{"formula": "BaPt2Ge2", "sg": "I4/mmm", "xc": "r2SCAN", "volume per atom [Å^3/atom]": 23}
{"formula": "SmVO4", "sg": "I41/a", "xc": "r2SCAN", "volume per atom [Å^3/atom]": 12, "experiment": "SmVO4 (I41/amd): volume = 13.89 Å³/atom (diffraction)"}
{"formula": "YCuPb", "sg": "P63mc", "xc": "PBEsol", "resistivity ρ at 300 K [μΩ cm]": 24}
{"formula": "BaHgO2", "sg": "R-3m", "xc": "an independent-particle absorption spectrum (r2SCAN+rVV10, shifted to HSE06's gap)", "optical anisotropy Δn (589 nm)": 0.324, "589 nm refractive index": 1.95, "computed absorption onset offset E_onset − E_g [eV]": 0.08}